Computed values

rocksalt SrSe, shear strain of +6.75% between the [001] and [110] directions
functional: GW (G0W0 from PBEsol)
calculated direct gap Eg,dir: 3.885 eV
observed: unstrained SrSe (NaCl structure, Fm-3m): smallest direct gap = 4.47 eV (2 K, at X)

Mo2ZrTiN4 in P4mm
functional: WC
remark: doubtful: it includes the strain energy of another functional's geometry
heat of formation: -1.33 eV atom⁻¹

sphalerite-type CdTe, under biaxial strain of +0.5% in the (001) plane
functional: PBEsol
orientationally averaged effective hole mass (harmonic average): 0.129 m₀
Hill shear modulus: 14.12 GPa
aggregate Young's modulus Y (VRH): 38.02 GPa
E(ε) − E(0): 0.198 meV/atom
average in-plane stress (tensile positive): 0.196 GPa
observed: unstrained CdTe (F-43m): hole mass = 0.72 mₑ (of the heavy hole), shear modulus = 14.2 GPa, Young's modulus = 38.4 GPa

AlB2-type TiB2 in P6/mmm
functional: PBEsol+SOC
DOS within ~0.2 eV of EF: 0.125 states/eV per atom

C49 TiSi2 in Cmcm
functional: PBEsol
θD^el: 723.5 K
observed: TiSi2 (Fddd): Debye temperature = 662 K (single crystal, calorimetric, T^3 term of the specific heat)

θ-TaN in P-6m2
functional: PBEsol
a-axis lattice constant: 2.926 angstrom
c: 2.873 angstrom
density: 15.19 g/cm³
average nearest-neighbor distance ⟨dNN⟩: 2.218 angstrom
observed: a = 2.934, c = 2.883 Å (powder XRD refinement); TaN (phase not stated): density = 13.8 g/cm³ (given as specific gravity)

2H-SnS2 in P-3m1, +0.75% biaxial strain in the (0001) plane
functional: HSE06@PBE
calculated E_gap: 1.95 eV
observed: unstrained SnS2 (berndtite, P-3m1): band gap = 2.1 eV

LaCo2B2 in I4/mmm
functional: optB88-vdW
cell volume per atom: 13.2 Å³/atom

CoCuGa2 in Fm-3m
functional: PBEsol
wavenumber of the lowest-lying optical phonon at the Brillouin zone centre (negative if imaginary): 133.1 cm-1

InB3N4 in P-43m
functional: r2SCAN
remark: doubtful
orientationally averaged effective hole mass (harmonic average): 0.908 m₀

Ga2SbP in P-4m2
functional: PET-OMAD-S (machine-learned potential)
Hill shear modulus: 34.32 GPa
aggregate Young's modulus Y (VRH): 86.70 GPa
highest Γ-point phonon frequency of the simulation cell: 320.0 cm-1
energy of mixing ΔE_mix (reference states: GaSb and GaP, both in space group F-43m): 59.67 meV/atom
VRH Poisson's ratio: 0.263
vL (polycrystal): 4.597 km/s

Ga3NP2 in I-4m2, (001) biaxial strain, ε∥ = +1.5%, ε⊥ = 0
functional: PET-OMat-S (machine-learned potential)
E(ε) − E(0): 5.218 meV/atom
average in-plane stress (tensile positive): 3.083 GPa

ZnSe in P63/mmc
functional: PET-OMat-S (machine-learned potential)
ΔE relative to the ZB phase: 323.3 meV/atom

NaAlSi in P4/nmm
functional: PBEsol
DOS within ~0.2 eV of EF: 0.140 states/eV per atom
polarization-averaged intraband plasma energy: 1.981 eV
basal-plane Drude plasma energy ħω_p: 2.410 eV
c-axis unscreened plasma energy: 0.398 eV
direction-averaged ρλ: 59.05 10⁻¹⁶ Ω m²
product of resistivity and electron mean free path in the ab plane: 40.73 10⁻¹⁶ Ω m²

ZrNb2C3 in P-3m1
functional: r2SCAN
ρph(300 K) in the ab plane: 28.96 μΩ-cm
c-axis ρe-ph at 300 K: 29.43 μΩ-cm
electron-phonon coupling strength λ: 0.728
electron MFP at 300 K: 4.300 nm

ZrNCl in R-3m, at 3 GPa
functional: PBE+D3(BJ)
remark: without LO-TO splitting
maximum zone-center phonon frequency (no LO-TO splitting): 612 cm-1
observed: ZrNCl (R-3m) at ambient pressure: highest zone-centre phonon = 601 cm⁻¹ (Raman scattering)

NbRuAl2 in I-4m2
functional: r2SCAN
DOS within ~0.2 eV of EF: 0.477 states/eV per atom
average band velocity magnitude at EF: 4.124 10⁵ m/s
polarization-averaged intraband plasma energy: 4.095 eV
basal-plane Drude plasma energy ħω_p: 2.944 eV
c-axis unscreened plasma energy: 5.742 eV
direction-averaged ρλ: 14.20 10⁻¹⁶ Ω m²

CaZn2P2 in P-3m1, -3% uniaxial strain along [0001], other dimensions held
functional: BLYP
orientationally averaged effective hole mass (harmonic average): 0.253 m₀
E(ε) − E(0): 7.130 meV/atom
uniaxial stress (tension positive): -3.727 GPa

TiNbCu2 in P-6m2
functional: PBEsol
(ρλ)_c: 11.13 10⁻¹⁶ Ω m²

HfZrN2 in P-6m2
functional: r2SCAN
bulk resistivity at room temperature: 19.9 μΩ-cm

AlScIn2N4 in I-4m2
functional: MACE-MPA-0 (machine-learned potential)
remark: without LO-TO splitting
maximum zone-center phonon frequency (no LO-TO splitting): 506 cm-1

GaAlN2 in P3m1, +2.4% biaxial strain in the (0001) plane
functional: RPBE
CBM effective mass: 0.20 m₀

hcp Cd
functional: PBEsol
remark: without LO-TO splitting
maximum zone-center phonon frequency (no LO-TO splitting): 93 cm-1

Cu2Sb in P4/nmm
functional: PET-OMAD-S (machine-learned potential)
second-order elastic constant C44: 35.04 GPa
VRH Poisson's ratio: 0.340
vL (polycrystal): 4.077 km/s
transverse sound velocity vt of the polycrystalline aggregate: 2.008 km/s
θD^el: 267.6 K

ScInN2 in P4/mmm
functional: PBEsol
bulk modulus B0: 195 GPa

SiGe in P-3m1, under biaxial strain of +3% in the (0001) plane
functional: PBEsol
bulk modulus B0: 64 GPa

NaNCO in R3m
functional: MACE-MPA-0 (machine-learned potential)
heat of formation: -1.08 eV atom⁻¹
observed: formation enthalpy = -1.05 eV/atom (298.15 K, critically evaluated thermochemical data)

rhombohedral Al4C3 in R-3m, under biaxial strain of -1% in the (0001) plane
functional: PBEsol
cell volume per atom: 11.3 Å³/atom
observed: unstrained Al4C3 (R-3m): volume = 11.42 Å³/atom (diffraction)

KO3Br in R3m, +1.2% biaxial strain in the (0001) plane
functional: LDA
calculated E_gap: 3.67 eV

ZnSiN2 in P3m1, under biaxial strain of +2% in the (10-10) plane
functional: GLLB-SC
calculated E_gap: 1.65 eV

antifluorite K2Te
functional: PBE
CBM effective mass: 0.30 m₀

hexagonal HfB2, at a pressure of 7.5 GPa
functional: r2SCAN
(ρλ)_c: 22.95 10⁻¹⁶ Ω m²